Computed values

Within r²SCAN, without spin-orbit coupling, averaged at 300 K, over all directions, BeMgTe₂ (I4̄2d) is found to have an average effective mass of holes of 0.67 m_0. Nb₄Ta₄Ti (I4/mmm) was studied in DFT (r2SCAN), where its bulk modulus K equals 176 GPa. AlGaO₃ (R32) was studied in DFT (r2SCAN), where its formation enthalpy equals -2.68 eV per atom. As2SO6 (P21212) was studied in r²SCAN+rVV10, where its volume equals 13.9 Å3/atom. When it is measured, the volume is 14.12 Å³/atom (diffraction).